| crystal | space group | system | functional | remark | result | expt. |
|---|---|---|---|---|---|---|
| Al1 Ga1 In2 S1 Se3 | P3m1 | uniaxial strain ∥ [1-100]: -1.6% | PET-MAD-S 1.6+D3(BJ) (machine-learned potential) | - | average volume per atom 26 Å³/atom | - |
| rock-salt VC | Fm-3m | at 12 GPa | DFT-LDA | - | N(E) within ~0.2 eV of EF 0.516 states/eV per atom; average Fermi velocity 4.983 10⁵ m/s | - |
| N2 Sr1 Zn2 | P-3m1 | - | GGA-PBE | - | calculated lowest direct band-gap energy E_dir 0.435 eV | band gap 1.6 eV (powder) |
| FePt2Ni | Pmmm | +2.4% uniaxial strain along [001] | MACE-MPA-0 (machine-learned potential) | - | strain-induced change in total energy 5.337 meV per atom; uniaxial tensile stress (negative in compression) 4.895 GPa | - |
| C1 Ta1 Ti1 | P-3m1 | - | r²SCAN | - | mass density 9.887 g/cm^3; average nearest-neighbor distance ⟨dNN⟩ 2.162 Å; lattice constant a 3.079 Å; length of lattice vector c 9.851 Å; mean distance between the titanium site and the 3 closest atoms 2.140 Å | - |
| rock-salt TiC | Fm-3m | at 7.5 GPa | GGA-PBEsol | - | N(E) within ~0.2 eV of EF 0.147 states/eV per atom; isotropically averaged Drude plasma energy 3.604 eV; (ρλ)_avg over directions 23.78 10⁻¹⁶ Ω m² | - |
| Cs2AgYBr6 | P4/mmm | - | PET-OMat-S (machine-learned potential) | without LO-TO splitting | highest phonon wavenumber at q = 0 (without LO–TO splitting) 208 cm-1 | - |
| Al1 B3 N3 P1 | Imm2 | - | HSE06@PBE | - | calculated lowest direct band-gap energy E_dir 3.063 eV | - |
| Fe4 Ni3 | C2/m | - | DFT-LDA | doubtful: it includes the strain energy of another functional's geometry | ΔHf 0.1 eV atom⁻¹ | - |
| Ge1 P8 Si5 | Pm | - | LAK | - | calculated bandgap 0.3 eV | - |
| GaTiO3 | Pm-3m | - | GGA-PBE | - | calculated bandgap 0.0 eV | - |
| CdO | F-43m | +0.75% biaxial strain in the (001) plane | DFT-LDA | - | strain-induced change in total energy 0.134 meV per atom; mean in-plane stress σ∥ (positive = tensile) 0.210 GPa | - |
| Cu2 Mn1 O5 Si1 | P4/nmm | - | PBE+U | - | average volume per atom 11 Å³/atom | - |
| O5 Se1 Sn1 | Pnma | - | MACE-MPA-0 (machine-learned potential) | without LO-TO splitting | highest phonon wavenumber at q = 0 (without LO–TO splitting) 877 cm-1 | - |
| Br1 F1 Rb2 | P4/mbm | at 4 GPa | GGA-PBE | - | lattice constant a 7.528 Å; length of lattice vector c 3.763 Å; mass density 4.202 g/cm^3; average nearest-neighbor distance ⟨dNN⟩ 2.852 Å; distance from fluorine to the closest atom in its first coordination shell 2.689 Å; longest center-to-vertex distance in the F coordination polyhedron 2.689 Å | - |
| Ge1 Mg4 O8 Sn1 | P2/m | same cell size and shape as Mg4HfSnO8 | GGA-PBEsol | - | reciprocal of the direction-averaged inverse hole effective mass 1.783 m_0 | - |
| O5 Ta1 V1 | Pm | - | GGA-PBEsol | - | ΔHf -2.6 eV atom⁻¹ | - |
| As1 B2 N1 | P-4m2 | - | GFN1-xTB (tight binding) | - | lowest zone-centre optic mode frequency (negative when imaginary) 310.7 cm-1 | - |
| TiSi | Cmmm | at 7.5 GPa | DFT-LDA | - | calculated bandgap 0.0 eV | TiSi (Pnma) at ambient pressure: band gap 0 eV (metallic, no gap) |
| Ca2 O6 Ti1 Zr1 | P4/mmm | at 8 GPa | HSE | - | calculated bandgap 4.0 eV | - |
| N4 Nb1 Ti3 | Pm-3m | - | GGA-PBE | - | average volume per atom 10 Å³/atom | - |
| LaLi2In | Fm-3m | at 1 GPa | GGA-PBEsol | - | average volume per atom 21 Å³/atom | - |
| ZrSnSe4 | P2/m | - | PBE+D3(BJ) | - | N(E) within ~0.2 eV of EF 0.238 states/eV per atom | - |
| AuCl | P63mc | - | GGA-PBE | doubtful: it relaxed to a cell whose proportions differ from the given one's by over 8% | lowest zone-centre optic mode frequency (negative when imaginary) -70.86 cm-1 | - |
| NaYAsBr | R3m | -2% biaxial strain in the (0001) plane | DFT-LDA | without LO-TO splitting | highest phonon wavenumber at q = 0 (without LO–TO splitting) 221 cm-1 | - |
| indium(I) iodide (InI) | Cmcm | - | r²SCAN | - | average volume per atom 38 Å³/atom | volume 37.35 Å³/atom (diffraction) |
| Al3 Ga3 N5 P1 | P3m1 | uniaxial strain ∥ [1-100]: +1% | GGA-PBE | - | average volume per atom 13 Å³/atom | - |
| Y2Re4SnGeC2 | Amm2 | - | SCAN | doubtful: it includes the strain energy of another functional's geometry | ΔHf -0.2 eV atom⁻¹ | - |
| HfZrV2Si4 | Pmm2 | - | GGA-PBEsol | - | N(E) within ~0.2 eV of EF 0.499 states/eV per atom | - |
| NaCl-type gallium(III) arsenide | - | - | GGA-PBEsol | - | average volume per atom 19 Å³/atom | GaAs (F-43m): volume 22.59 Å³/atom (diffraction) |
| MgCdZn2O4 | P3m1 | -1% biaxial strain in the (0001) plane | GGA-PBE | - | lattice constant a 3.320 Å; length of lattice vector c 11.11 Å; mass density 5.192 g/cm^3; average nearest-neighbor distance ⟨dNN⟩ 2.010 Å; distance from magnesium to the closest atom in its first coordination shell 1.987 Å; longest center-to-vertex distance in the Mg coordination polyhedron 2.006 Å | - |
| HZO (HfZrO4) | P-4m2 | (001) biaxial strain, ε = +0.5% | WC | - | average volume per atom 11 Å³/atom | - |